How well do first-principles methods describe CsH (Pm-3m)?

Lattice constant a
- experiment: 3.82 Å (powder, 100 K)
- calculated, GGA-PBEsol: 3.722 Å

Bulk modulus
- experiment: 14.2 GPa (8-coordinate, high-pressure phase)
- calculated, r2SCAN+rVV10: 16 GPa
- calculated, GGA-PBE: 13.58 GPa
- calculated, PBE+D3(BJ): 13.68 GPa
- calculated, SevenNet-0 (machine-learned potential): 20.69 GPa
- calculated, GGA-PBEsol: 14.69 GPa